Simulation summary

[r²SCAN] Cu2WO4 (space group I41/a): calculated least direct gap = 2.78 eV [experimental value: Cu2WO4 (P1): band gap = 1.97 eV (powder, diffuse reflectance)]